DFT results

HSE06+D3 run on monoclinic C2H6Zn in P21/c, monoclinic, under 1 GPa (remark: doubtful) finished: hole eff. mass (directional harmonic avg.) = 1.559 m_0
LDA run on In3GaSe3S in R3m, +2.4% shear strain between [11-20] and [0001] finished: hole eff. mass (directional harmonic avg.) = 0.129 m_0
mBJ run on tetragonal GeHf2O8Si in P-4m2, tetragonal, +1.5% biaxial strain parallel to (001) finished: hole eff. mass (directional harmonic avg.) = 2.977 m_0
PBEsol run on rhombohedral Se4TeZn5 in R3m, rhombohedral finished: hole eff. mass (directional harmonic avg.) = 0.240 m_0
r²SCAN run on rhombohedral Cd3Se2Te2Zn in R3m, rhombohedral finished: hole eff. mass (directional harmonic avg.) = 0.267 m_0
r²SCAN+D3(BJ) run on monoclinic C6Cl2N2S4 in P21/c, monoclinic, -1.2% biaxial strain parallel to (001) (remark: doubtful) finished: hole eff. mass (directional harmonic avg.) = 3.429 m_0
PBEsol run on trigonal Ge6SSe4Te in P3m1, trigonal (remark: doubtful: the gap is so narrow that the bands may be inverted) finished: hole eff. mass (directional harmonic avg.) = 0.340 m_0
HSE06+D3 run on triclinic Cl5GaH2 in P1, triclinic (remark: doubtful) finished: hole eff. mass (directional harmonic avg.) = 5.163 m_0
HSE06 run on tetragonal AsMnNaO4 in I-4, tetragonal (remark: doubtful) finished: hole eff. mass (directional harmonic avg.) = 4.356 m_0
rev-vdW-DF2 run on 2H-WSe2 in P63/mmc finished: hole eff. mass (directional harmonic avg.) = 0.897 m_0; vs expt.: WSe2 (2H (Bernal-stacked) bilayer, P63/mmc): hole mass 0.38 m_e (few layers, 2 layers, scanning SET compressibility)
r²SCAN run on monoclinic Pb7STe6 in C2/m, monoclinic, +1% biaxial strain parallel to (001) (remark: doubtful) finished: hole eff. mass (directional harmonic avg.) = 0.140 m_0
optPBE-vdW run on SiH4 in I-43m, -1.6% biaxial strain in the (111) plane (remark: doubtful) finished: hole eff. mass (directional harmonic avg.) = 1.458 m_0